First-principles data

Tl2HfCl2Br4 in No. 12
functional: MS2
theoretical minimum direct energy gap: 3.397 eV

BPO4 in No. 216
functional: HSE06
theoretical minimum direct energy gap: 7.765 eV

MgZn4S3Te2 in No. 119
functional: r2SCANh
theoretical minimum direct energy gap: 2.455 eV

CaCdO2 in No. 123
functional: HSE06
theoretical minimum direct energy gap: 2.782 eV
measured: Cd0.5Ca0.5O (alloy, Fm-3m): optical gap 2.83 eV

N2O in No. 62, 1 GPa
functional: GW (G0W0 from PBEsol)
theoretical minimum direct energy gap: 10.36 eV

SrIn2O4 in Pnma, +2.4% uniaxial strain along [001], other dimensions held
functional: DD-r2SCANH
theoretical minimum direct energy gap: 4.391 eV
measured: unstrained SrIn2O4 (orthorhombic, Pnma): band gap 3.67 eV (powder, diffuse reflectance)

InAl3P3As in No. 38, 2 GPa
functional: r2SCAN
theoretical minimum direct energy gap: 1.396 eV

CdHgSeTe in No. 24
functional: r2SCANh
theoretical minimum direct energy gap: 0.598 eV